{"compound": "GeSi2N4", "space_group": "P21/m", "method": "HSE03", "calculated widest gap near the Fermi level [eV]": 4.794, "calculated gap between filled and empty levels [eV]": 4.794}
{"compound": "Al6P4AsSb", "space_group": "Cm", "system": "neutral phosphorus-on-aluminum antisite defect (P_Al) (site 2 of 6), 36 atoms per supercell", "method": "DFT-PBEsol", "calculated widest gap near the Fermi level [eV]": 0.479, "calculated gap between filled and empty levels [eV]": 0.479}
{"compound": "SnTi2Pb3O9", "space_group": "Cmm2", "method": "DFT-PBE", "calculated widest gap near the Fermi level [eV]": 2.009, "calculated gap between filled and empty levels [eV]": 2.009}
{"compound": "In2Ga2AlP5", "space_group": "Cm", "method": "DFT-PBE", "calculated widest gap near the Fermi level [eV]": 0.883, "calculated gap between filled and empty levels [eV]": 0.883}
{"compound": "tausonite (strontium titanium oxide)", "system": "fluorine on the oxygen site (F_O), 1/24 substitution", "method": "DFT-PBEsol", "calculated widest gap near the Fermi level [eV]": 1.948, "calculated gap between filled and empty levels [eV]": 0.000, "experiment": "undoped SrTiO3 (Pm-3m): band gap = 3.2 eV (powder, photoelectrochemical photocurrent spectrum)"}
{"compound": "galena (lead sulphide)", "method": "DFT-PBEsol", "calculated widest gap near the Fermi level [eV]": 0.386, "calculated gap between filled and empty levels [eV]": 0.386, "experiment": "band gap = 0.42 eV (300 K)"}
{"compound": "HfGeSi4N8", "space_group": "I-4", "system": "neutral hydrogen interstitial defect (H_i), 28 atoms per supercell", "method": "DFT-PBEsol", "calculated widest gap near the Fermi level [eV]": 1.349, "calculated gap between filled and empty levels [eV]": 0.000}
{"compound": "Pb3GeSi3C5", "space_group": "P3m1", "system": "bismuth on the lead site (Bi_Pb) (site 1 of 3), 1/9 substitution", "method": "r²SCAN0", "calculated widest gap near the Fermi level [eV]": 0.591, "calculated gap between filled and empty levels [eV]": 0.591, "largest spin moment on one atom [μB]": 0.119}
{"compound": "hafnium dioxide (HfO2)", "space_group": "P42/nmc", "system": "neutral oxygen vacancy (V_O), 24 atoms per supercell", "method": "DFT-PBEsol", "calculated widest gap near the Fermi level [eV]": 2.772, "calculated gap between filled and empty levels [eV]": 1.323, "experiment": "undoped HfO2 (phase not stated): band gap = 5.8 eV (approximate)"}
{"compound": "CuInSn2P4", "space_group": "I-4", "system": "neutral In vacancy, 32-atom cell", "method": "DFT (LDA)", "calculated widest gap near the Fermi level [eV]": 0.307, "calculated gap between filled and empty levels [eV]": 0.000}
{"compound": "BeNaSb", "space_group": "P63/mmc", "system": "gallium on the beryllium site (Ga_Be), 1-in-8 doping, with -1.6% equibiaxial strain parallel to (0001)", "method": "DFT-HSE06", "remark": "doubtful", "calculated widest gap near the Fermi level [eV]": 0.911, "net spin moment of the cell [μB]": 0.005, "largest spin moment on one atom [μB]": 0.000}
{"compound": "germanium(II) sulfide (GeS)", "system": "arsenic on the sulfur site (As_S) in a sheet, 1/16 substitution", "method": "DFT-PBEsol", "calculated widest gap near the Fermi level [eV]": 0.801, "calculated gap between filled and empty levels [eV]": 0.000}
{"compound": "Al3InSc2N6", "space_group": "Cm", "system": "neutral indium-on-aluminum antisite defect (In_Al) (site 2 of 3), 36 atoms per supercell", "method": "DFT-HSE06", "calculated widest gap near the Fermi level [eV]": 3.083, "calculated gap between filled and empty levels [eV]": 3.083}
{"compound": "tantalum(V) oxide (Ta2O5)", "space_group": "Cmmm", "system": "nitrogen on the oxygen site (N_O) (site 2 of 3), x_N = 3.33%", "method": "DFT-PBE", "calculated widest gap near the Fermi level [eV]": 1.316, "calculated gap between filled and empty levels [eV]": 0.789, "experiment": "undoped Ta2O5 (phase not stated): band gap = 3.85 eV (crystalline)"}
{"compound": "AlGaIn2O6", "space_group": "P-6m2", "system": "neutral aluminum-on-indium antisite defect (Al_In), 30 atoms per supercell", "method": "PBE0@PBE", "calculated widest gap near the Fermi level [eV]": 4.101, "calculated gap between filled and empty levels [eV]": 4.101}
{"compound": "Ga4TeSSe2", "space_group": "P3m1", "system": "antimony on the sulfur site (Sb_S), 1/4 substitution", "method": "revPBE+D3", "remark": "doubtful: the moment doesn't fit the electron count, so bands are partly filled on this k-mesh", "calculated widest gap near the Fermi level [eV]": 0.274, "calculated gap between filled and empty levels [eV]": 0.000}
{"compound": "CuPt-ordered Ga0.5Al0.5As", "method": "HSE06@PBE", "calculated widest gap near the Fermi level [eV]": 1.930, "calculated gap between filled and empty levels [eV]": 1.930}
{"compound": "ZnCdMgO3", "space_group": "P3m1", "method": "PBE+U+D3(BJ)", "calculated widest gap near the Fermi level [eV]": 1.054, "calculated gap between filled and empty levels [eV]": 1.054}
{"compound": "AlInSc2O6", "space_group": "R3", "method": "DFT-PBEsol", "calculated widest gap near the Fermi level [eV]": 3.866, "calculated gap between filled and empty levels [eV]": 3.866}
{"compound": "chalcopyrite magnesium silicon nitride", "system": "gallium on the magnesium site (Ga_Mg), 1/10 substitution", "method": "DFT-PBEsol", "calculated widest gap near the Fermi level [eV]": 3.247, "calculated gap between filled and empty levels [eV]": 0.000, "experiment": "undoped MgSiN2 (wurtzite-type superstructure, orthorhombic, Pna21): band gap = 5.6 eV (powder, X-ray absorption and emission spectroscopy)"}
{"compound": "ordered Ge1.5Si1.5N4", "space_group": "R-3m", "method": "DFT (LDA)", "calculated widest gap near the Fermi level [eV]": 1.619, "calculated gap between filled and empty levels [eV]": 1.619}
{"compound": "BiSb3O4Br4", "system": "silicon on the antimony site (Si_Sb) (site 2 of 2) in a sheet, 1/6 substitution", "method": "HSE03", "calculated widest gap near the Fermi level [eV]": 1.834, "calculated gap between filled and empty levels [eV]": 0.000}
{"compound": "Ga3AlN4", "space_group": "Pm", "method": "DFT (LDA)", "calculated widest gap near the Fermi level [eV]": 2.223, "calculated gap between filled and empty levels [eV]": 2.223, "experiment": "Al0.25Ga0.75N (alloy): optical gap = 4.2 eV (film, nanostructure, 10 K, approximate absorption edge, waveguide layer in GaN quantum dot heterostructure, photoluminescence excitation)"}
{"compound": "Hf2TiVO8", "space_group": "Pm", "system": "neutral O vacancy (site 6 of 8), 24-atom cell", "method": "PBEsol0", "remark": "doubtful", "calculated widest gap near the Fermi level [eV]": 2.044}